* shandite-type Ni3In2Se2: r2SCAN+rVV10 average volume per atom 16.8 Å^3/atom
* PbO (Pmn21, #31): r2SCAN+rVV10 average volume per atom 18.8 Å^3/atom [lab value: PbO (P4/nmm): volume 19.88 Å³/atom (300 K, diffraction)]
* Ba2PbBiO6 (Fm-3m): r2SCAN average volume per atom 16.2 Å^3/atom
* RbLiO (P63/mmc): r2SCAN average volume per atom 15.3 Å^3/atom [lab value: RbLiO (Pnma): volume 17.11 Å³/atom (diffraction)]
* AgCdVO4 (Cmcm, #63): r2SCAN+rVV10 average volume per atom 13.3 Å^3/atom [lab value: AgCdVO4 (Pnma): volume 13.29 Å³/atom (diffraction)]
* RhPS (P213, #198): r2SCAN average volume per atom 15.2 Å^3/atom
* RbBeB3N4 (Pmm2, #25): r2SCAN average volume per atom 14.3 Å^3/atom
* Hg4B6O13 (I-43m): r2SCAN average volume per atom 10.7 Å^3/atom
* Rb2Cr3Se4 (Cm, #8): r2SCAN average volume per atom 28.4 Å^3/atom
* AcGaO3 (Pm-3m, #221): r2SCAN average volume per atom 12.3 Å^3/atom
* TlAuZrTe3 (Cmc21, #36): r2SCAN average volume per atom 30.3 Å^3/atom
* Ca2SnGeTe4 (Cm, #8): r2SCAN average volume per atom 32.1 Å^3/atom
* Sr2Rh2Sn (Immm): PBEsol average volume per atom 23.8 Å^3/atom
* RbI3 (Fmmm): rev-vdW-DF2 average volume per atom 46.8 Å^3/atom
* BaH2TeO2F4 (Pmn21): r2SCAN average volume per atom 13.7 Å^3/atom
* Na2ZnS2 (Ibam, #72): r2SCAN+rVV10 average volume per atom 20.5 Å^3/atom